DFT results

r2SCAN+D3 gives PdPb2 (I4/mcm) a formation energy from the elements of -0.22 eV atom⁻¹. vdW-DF2 gives cubic CsSnCl3 (Pm-3m) an a-axis length of 5.704 angstrom. Measurements on it find a = 5.589 Å (powder XRD).